DFT results

Formula  Symmetry  Case  Theory  Remark  Result  experiment
K2CaMgAs2  P-4m2  Si substituting for As, 1 in 8  HSE06  doubtful: it includes the strain energy of another functional's geometry  substitution energy 2.86 eV  -
Zr2WMo3  R-3m  neutral W-on-Mo antisite, 24-atom cell  r2SCAN  -  average DOS within approximately ±0.4 eV of the Fermi level 0.536 states/eV per atom  -
MnFeCo$_3$NiPd$_2$  #12  -  HSE06  doubtful: it includes the strain energy of another functional's geometry  heat of formation -0.26 eV per atom  -
RbCdSbBr5Cl  P1, no. 1  -  r2SCAN  -  average distance d$_{avg}$ from Br to the 2 nearest atoms 2.806 angstrom  -
ScHfIr2  P4/mmm  (110) surface, 8.8 Å film  TM  -  E$_{vac}$ − E$_F$ 4.28 eV  -
Ti$_2$Pd$_3$  #63  (010) surface, 9.4 Å film  optPBE-vdW  -  average DOS within approximately ±0.4 eV of the Fermi level 1.011 states/eV per atom  -
YZr$_2$N$_3$  #139  (001) surface, 7.0 Å film  LDA  doubtful: it includes the strain energy of another functional's geometry  E$_{surf}$ 1.99 J/m2  -
WSnS$_4$  #8  two-dimensional (2D) nanosheet, 3 layers  r2SCAN  doubtful: the result may have an error that comes from the set-up or the analysis  E$_{vac}$ − E$_F$ 6.01 eV  -
triclinic silver dimolybdate  -  mercury incorporated on the silver sublattice (Hg$_{\mathrm{Ag}}$) (5-fold site), 1 in 8  HSE06  doubtful: a hybrid seldom loses a moment, so this one has probably kept a false state from its start  calculated largest gap near E$_F$ 1.477 eV; calculated HOMO-LUMO energy gap ΔE$_{HL}$ 0.000 eV; net spin magnetization integrated over the cell 0.000 μB; largest local magnetic moment (spin contribution) 0.000 μB  undoped Ag2Mo2O7 (P-1): band gap 2.63 eV (diffuse reflectance)
InSnBi  #216  -  HSE06  -  average DOS within approximately ±0.2 eV of the Fermi level 0.288 states/eV per atom; mean carrier speed at the Fermi energy 7.589 10⁵ m/s  -
AgAlTe2  I-42d  -  rSCAN  -  calculated band gap 1.65 eV  band gap 2.35 eV
Ti$_6$MoCo$_5$  #71  -  PBEsol  -  longitudinal wave velocity of the polycrystalline aggregate 6.245 km/s; polycrystalline transverse sound velocity 3.129 km/s; Debye temperature (elastic) 443.6 K  -
NbPt$_{12}$Al$_3$  #123  -  HSE06  -  average DOS within approximately ±0.4 eV of the Fermi level 0.360 states/eV per atom  -
ThSb  Pm-3m  (110) surface, 10.8 Å film  r2SCAN+SOC  doubtful: it includes the strain energy of another functional's geometry  E$_{surf}$ 0.76 J/m2  -
Hf$_2$ZrSiC$_4$  #156  boron incorporated on the silicon sublattice (B$_{\mathrm{Si}}$), 1 in 4  PBEsol  -  net spin magnetization integrated over the cell 1 μB; largest local magnetic moment (spin contribution) 0.324 μB  -
Ir$_2$Ni  #71  -  HISS  -  average DOS within approximately ±0.2 eV of the Fermi level 0.729 states/eV per atom; mean carrier speed at the Fermi energy 5.155 10⁵ m/s  -